Calculations on Bi12RuO20 (I23) with HSE yield a calculated VBM–CBM gap of 2.08 eV.

With an optimally tuned hybrid with spin-orbit coupling, we obtain for NbRuSb half-Heusler a calculated VBM–CBM gap of 0.57 eV.

Calculations on W8Sb16O47S (P1) with r²SCANh yield a calculated VBM–CBM gap of 2.17 eV.

With r²SCAN+rVV10, we obtain for SrCa2F6 (P-6) a calculated VBM–CBM gap of 7.74 eV.

With HSE, we obtain for MgZn2O3 (P63mc) a calculated VBM–CBM gap of 3.12 eV. In experiments on MgZn2O3 (alloy, P63mc), the band gap is 3.99 eV (film, optical transmission).

With r²SCAN, we obtain for ordered K0.5Na0.5SrTiTaN4 (P4mm) a calculated VBM–CBM gap of 0.62 eV.

With r²SCAN+U+rVV10, we obtain for metavanadic acid (VO2(OH)) (P2_1/c) a calculated VBM–CBM gap of 2.03 eV.

Calculations on stannite Cu2ZnSiTe4 (I-42m) with HSE yield a calculated VBM–CBM gap of 1.12 eV. In the lab, it shows a band gap of 1.47 eV (tetragonal).